Computed values

According to PBEsol+DMFT, D022 Pd$_{3}$In has a largest local d moment surviving at long times in the paramagnet of 0.019 Bohr magnetons, a largest unscreened (instantaneous) d-shell local moment of 0.684 Bohr magnetons and a QP mass enhancement of 1.041. At the DFT-r2SCAN level, Heusler MnCo$_{2}$Sn (-1.5% strain applied along the [110] axis) shows a lowest optical phonon frequency at Γ (imaginary shown as negative) of 205.9 cm^-1. According to DFT-r2SCAN, Al$_{3}$B$_{2}$N$_{5}$ (space group R3m, No. 160) has a lowest optical phonon frequency at Γ (imaginary shown as negative) of 139.0 cm^-1. According to DFT-HSE06, Ba$_{2}$TiMnSe$_{6}$ (space group P$\bar{3}$m1, No. 164) (under biaxial strain of +2.25% in the (0001) plane) (remark: not the ground state) has a theoretical band gap E$_{g}$ of 0.00 eV. At the WC level, BaAuZn2Si (space group I4mm) shows a volume of 20.8 Å³ per atom. According to DFT (LDA), SbAlB$_{2}$P$_{4}$ (space group Pm, No. 6) has a N(E) within ~0.2 eV of E$_{F}$ of 0.166 states/eV per atom. At the DFT-PBEsol level, RbScO2 (space group P63/mmc) (+1% uniaxial strain along [1-100]) (remark: without LO-TO splitting) shows a maximum zone-center phonon frequency (no LO-TO splitting) of 580 cm^-1. According to PET-OMat-S (machine-learned potential), LaYHgZn (space group F$\bar{4}$3m, No. 216) has an E$_{f}$ of -0.39 eV atom⁻¹. According to PET-OMat-S (machine-learned potential), VMnAl$_{2}$ (space group F$\bar{4}$3m, No. 216) (-1% strain applied along the [110] axis) (remark: without LO-TO splitting) has a maximum zone-center phonon frequency (no LO-TO splitting) of 402 cm^-1. At the DFT-PBEsol level, BaCa$_{3}$Te$_{4}$ (space group P4/mmm, No. 123) (P = 2 GPa) shows a lowest optical phonon frequency at Γ (imaginary shown as negative) of 32.22 cm^-1. According to SevenNet-l3i5 (machine-learned potential), LiRuBr$_{6}$ (space group R$\bar{3}$, No. 148) (remark: not the ground state) has a second-order elastic constant C$_{44}$ of 4.28 GPa, a ν (Hill average) of 0.332, a speed of sound (longitudinal, polycrystalline) of 2.012 km/s, a transverse wave speed c$_{T}$ in a polycrystalline solid of 1.010 km/s and a Debye temperature from elastic constants of 110.5 K. At the DFT-PBEsol level, Pt2CoAl3 (space group P4/mmm) shows an E$_{f}$ of -0.82 eV atom⁻¹. At the DFT (LDA) level, H2AlCl5 (space group P1) shows a compression modulus of 12 GPa. According to AM05, Mn3GaN (space group Pm-3m) has a N(E) within ~0.2 eV of E$_{F}$ of 1.016 states/eV per atom, a spin polarization near the Fermi level of -39.17 % and a maximum site-projected spin moment of 2.854 Bohr magnetons. In the lab, it shows an ordered moment of 2.34 μB (cubic, for Mn, 4.2 K). At the PET-MAD-S 1.6+D3(BJ) (machine-learned potential) level, KLi$_{3}$TiS$_{4}$ (space group P$\bar{4}$3m, No. 215) shows a volume of 24.7 Å³ per atom. According to DFT-r2SCAN, ZrCuGe (space group P63/mmc) has a lowest optical phonon frequency at Γ (imaginary shown as negative) of 76.86 cm^-1. According to PET-OMAD-S (machine-learned potential), Ca$_{3}$Cd$_{2}$ (space group Immm, No. 71) has a volume of 30.4 Å³ per atom. At the DFT-PBEsol level, ZrTiZnIn (space group P4mm) shows a compression modulus of 110 GPa. At the rVV10 level, ReWS$_{3}$Se (space group P3m1, No. 156) shows a N(E) within ~0.2 eV of E$_{F}$ of 0.485 states/eV per atom, a G$_{H}$ of 31.16 GPa, an E$_{VRH}$ of 77.82 GPa, a second-order elastic constant C$_{11}$ of 164.1 GPa, a second-order elastic constant C$_{12}$ of 24.80 GPa and a second-order elastic constant C$_{13}$ of 23.20 GPa. At the DFT-HSE06 level, Ti$_{3}$MoN$_{4}$ (space group P$\bar{6}$m2, No. 187) shows a second-order elastic constant C$_{33}$ of 868.5 GPa, a second-order elastic constant C$_{44}$ of 176.3 GPa, a ν (Hill average) of 0.239, a speed of sound (longitudinal, polycrystalline) of 9.559 km/s, a transverse wave speed c$_{T}$ in a polycrystalline solid of 5.595 km/s and a Debye temperature from elastic constants of 869.7 K. At the vdW-DF3-opt1 level, ZrHfNbN$_{3}$ (space group P3m1, No. 156) shows a N(E) within ~0.2 eV of E$_{F}$ of 0.348 states/eV per atom. According to DFT-HSE06, platinum monogermanide (space group P2$_{1}$3, No. 198) has an E$_{f}$ of -0.38 eV atom⁻¹. Experiment gives PtGe (Pnma) a formation enthalpy of -90.79 kJ/mol (direct synthesis calorimetry). According to DFT-PBEsol, Ta$_{2}$Ti$_{2}$MoP$_{5}$ (space group P$\bar{6}$m2, No. 187) has a volume of 15.0 Å³ per atom. At the AFQMC level, BeO (space group F-43m) shows an atomisation energy per atom of 6.168 eV atom⁻¹. Experimentally, BeO (hexagonal, P63mc) has a cohesive energy of 6.07 eV per atom (atomization enthalpy at 298 K, thermochemical cycle). At the DFT-r2SCAN level, V$_{3}$B$_{4}$ (space group Immm, No. 71) shows a lattice constant a of 2.968 Å, a unit-cell edge length b of 3.025 Å, a c lattice constant of 13.15 Å, a crystal density of 5.513 g/cm3, a mean nearest-neighbor separation of 1.951 Å and a shortest V–neighbor distance in the first coordination shell of 2.205 Å. Experiment gives V3B4 (Immm) a = 2.986, b = 3.03, c = 13.18 Å (diffraction, on the paper's own axes) and a density of 5.44 g/cm³ (D7b, orthorhombic, calculated from the unit cell). According to EAM (force field), W$_{2}$Pt (space group I4/mcm, No. 140) has a lowest optical phonon frequency at Γ (imaginary shown as negative) of 93.25 cm^-1. At the HISS level, TiAuGa$_{2}$ (space group P4/mmm, No. 123) shows a theoretical band gap E$_{g}$ of 0.00 eV. According to DFT-PBEsol, TaNb$_{2}$Rh$_{3}$ (space group P4/mmm, No. 123) has a resistivity ρ at 300 K of 15.8 micro-ohm cm. According to r²SCAN+SOC, Ta$_{4}$Nb$_{4}$NiPd$_{3}$ (space group I4mm, No. 107) (P = 6 GPa) has a N(E) within ~0.4 eV of E$_{F}$ of 0.732 states/eV per atom. According to DFT-HSE06, SrMgGa$_{2}$ (space group Fm$\bar{3}$m, No. 225) has a theoretical band gap E$_{g}$ of 0.00 eV. According to r²SCANh, K2NaBi (space group P63/mmc) (-1% biaxial strain in the (0001) plane) has a theoretical band gap E$_{g}$ of 0.69 eV. At the PET-OMAD-S (machine-learned potential) level, Hf3TiSe8 (space group C2/m) shows a volume of 23.4 Å³ per atom.